DFT results

At the PET-OMat-S (machine-learned potential) level, Rh4Pd [No. 71] shows a mean atomic volume of 14.3 Å³/atom.
According to HSE, a neutral aluminum vacancy (next to 10 Al and 1 Mn) in MnCoAl12 [No. 38] (42-atom supercell, referenced to the pure elements) (remark: doubtful: it includes the strain energy of another functional's geometry) has a defect formation enthalpy ΔH_f of 0.39 eV.
According to r²SCAN, RbLiAg2Br4 [I222] has a cell length a of 7.166 Å, a b of 7.767 Å and a cell length c of 8.554 Å.
At the GGA-PBEsol level, Ge6TeSe5 [No. 8] (remark: doubtful) shows a directionally averaged hole effective mass (harmonic mean) of 0.263 m_e.
According to GGA-PBEsol, Mg3In2Ga [No. 65] has a ΔE_f of -0.12 eV/atom.
At the SG4 level, Ag3Al (11-20) [No. 166] (4.3-Å-thick slab) shows an E_vac − E_F of 4.30 eV.
According to GGA-PBEsol, Te substituting for Se in La2AsSe [P4/mmm] (1 in 8) has a density of states within about 0.4 eV of the Fermi energy of 0.390 states/eV per atom.
According to HSE, ilmenite-type ZnSnO3 (11-20) [No. 148] (10.6-Å-thick slab) has a theoretical direct gap E_g,dir of 3.102 eV. Measurements on bulk ZnSnO3 (R-3) find an optical gap of 3.7 eV (at an unstated temperature, by optical absorption).
At the LDA level, a silver atom occupying a silicon lattice site (site 1 of 2) in α-Si3N4 (on 1 of 24 sublattice sites) shows a total magnetic moment per cell of 1.001 μB and a largest on-site spin moment of 0.225 μB.
At the HSE level, CdSe (100) [No. 59] (4.3-Å-thick slab) shows an IP of 6.46 eV. In experiments on CdSe (wurtzite, P63mc), the ionisation energy is 6.62 eV (photothreshold).
According to HSE03, the (001) surface of WPt2 [Cmcm] (4.5 Å film) (remark: doubtful: it includes the strain energy of another functional's geometry) has a surface energy of 2.10 J/m².
At the HSE level, the (100) surface of CdHgS2 [P-4m2] (6.2 Å film) shows an IP of 6.22 eV.
According to GGA-PBEsol, Tl2HSBr [No. 11] has a bulk modulus B of 18 GPa.
According to GGA-PBEsol, a neutral B-on-Al antisite in NdAl3B4O12 [R32] (40-atom cell, from the pure elements) (remark: doubtful) has a defect formation enthalpy ΔH_f of 4.06 eV.
According to HSE, Si2CGe (110) [No. 42] (6.5-Å-thick slab) (remark: doubtful: it includes the strain energy of another functional's geometry) has a surface energy of 1.29 J/m².
At the LDA level, a neutral antimony vacancy (site 6 of 6) in Ga2Al2AsSb3 [No. 6] (32 atoms/cell) shows a theoretical E_LUMO − E_HOMO of 0.000 eV.
At the vdW-DF-C09 level, RhPd4Pt4 [No. 8] shows a density of states within about 0.4 eV of the Fermi energy of 1.673 states/eV per atom.
At the TM level, a neutral tellurium interstitial in Y8ZnTe4Se3 [No. 166] (32-atom supercell, referenced to the pure elements) (remark: doubtful: it includes the strain energy of another functional's geometry) shows a defect formation enthalpy ΔH_f of 0.46 eV.
At the GGA-PBEsol level, Fe3Pt4Ni2 (001) [No. 12] (7.6-Å-thick slab) shows a density of states within about 0.2 eV of the Fermi energy of 0.938 states/eV per atom, a DOS spin polarization near E_F of -43.09 % and a largest on-site spin moment of 3.212 μB.
According to HSE, Ru2CoAl2 (001) [No. 139] (21.1-Å-thick slab) has a total magnetic moment per atom of 0.60 μ_B/atom.
At the r²SCAN+rVV10 level, Y3Zr2N4 [No. 164] shows a density of states within about 0.4 eV of the Fermi energy of 0.379 states/eV per atom.
According to r²SCAN, a freestanding sheet of Sn3Te2S4 has an IP of 6.24 eV.
According to GGA-PBEsol, neutral carbon at an interstitial site in Au6InSn3 [No. 36] (40-atom supercell, referenced to the pure elements) has a defect formation enthalpy ΔH_f of 3.60 eV.
At the GGA-PBEsol level, Sc4RhPt2Zn (10-10) [No. 166] (6.6-Å-thick slab) shows an E_vac − E_F of 3.48 eV.